Simulation summary

Pt2MnMg [P4/mmm]; r2SCAN; V/N: 15 Å³/atom
CoSi (cobalt monosilicide) [C2/m]; r2SCAN; elastic shear modulus: 121 GPa; elastic modulus (E): 309 GPa; ν: 0.28; ρ: 6.82 g/cm3; incompressibility K: 229 GPa; Ranganathan–Ostoja-Starzewski anisotropy index: 0.32 [experimental value: CoSi (P213): bulk modulus 207 GPa; CoSi (cubic, P213): density 6.65 g/cm³]
AuMn5Ti6 [Immm]; r2SCAN; ⟨V_Bader⟩(Ti): 11.2 Å³; ⟨V_Bader⟩(Mn): 17.6 Å³; ⟨V_Bader⟩(Au): 25.0 Å³
Nd(OH)2Cl (neodymium hydroxychloride) [P21/m]; GW (G0W0 from r2SCAN) (remark: 4f levels left out); calculated bandgap: 7.9 eV